DFT results

LaNb2Ir2 [I4/mmm, no. 139] was studied in r2SCAN, where its volume equals 21.3 Å³/atom.
U3Co2Si7 [Cmmm, no. 65] was studied in r2SCAN, where its volume equals 16.4 Å³/atom.
La2(C4O4)(SO4)2·4H2O [P21/c] was studied in r²SCAN+rVV10, where its volume equals 10.6 Å³/atom. Experiment gives it a volume of 10.85 Å³/atom (diffraction).
CrMn6Co5 [Cmmm, no. 65] was studied in r2SCAN, where its volume equals 11.8 Å³/atom.